{"formula": "WMoSSe3", "sg": "Pmn21", "case": "(010)-plane biaxial strain: +0.5%", "xc": "GFN1-xTB (tight binding)", "calculated minimum direct band gap [eV]": 0.853}
{"formula": "AlCd2", "sg": "I4/mmm", "xc": "PBEsol", "remark": "without LO-TO splitting", "top zone-centre optical mode [cm-1]": 272}
{"formula": "K6SbPTe8", "sg": "Amm2", "xc": "r2SCAN", "mean atomic volume [Å³/atom]": 38.6}
{"formula": "Sc2TeSe", "sg": "P3m1", "xc": "PBE+D3(BJ)", "near-Fermi-level density of states (DOS, window half-width ≈ 0.4 eV) [states/eV per atom]": 0.593, "Hill-averaged shear modulus GH [GPa]": 29.06, "polycrystalline Young's modulus (Hill) [GPa]": 73.13, "elastic constant C11 [GPa]": 98.46, "elastic constant C12 [GPa]": 22.65, "elastic constant C13 [GPa]": 32.96}
{"formula": "MnBi2Te4", "case": "sheet", "xc": "SCAN", "calculated bandgap energy [eV]": 0.78}
{"formula": "PtPd2NiSi2", "sg": "P-4m2", "case": "+1.5% biaxial strain in the (100) plane, other dimensions held", "xc": "r2SCAN", "near-Fermi-level density of states (DOS, window half-width ≈ 0.2 eV) [states/eV per atom]": 0.518}
{"formula": "Ga3AlN4", "sg": "Pm", "case": "(001)-plane biaxial strain: -1.5%", "xc": "HSE06@PBE", "calculated minimum direct band gap [eV]": 3.604, "experiment": "Ga3AlN4 (alloy, P63mc): band gap = 3.95 eV (film, 106 nm, 300 K, spectroscopic ellipsometry)"}
{"formula": "MoSe2", "case": "free-standing 2D crystal, uniaxial strain εyy = +2.4%, y in-plane and ⊥ shortest lattice vector", "xc": "PBE", "strain energy [meV atom⁻¹]": 5.452, "in-plane uniaxial stress (+ tensile, − compressive) [N/m]": 2.320}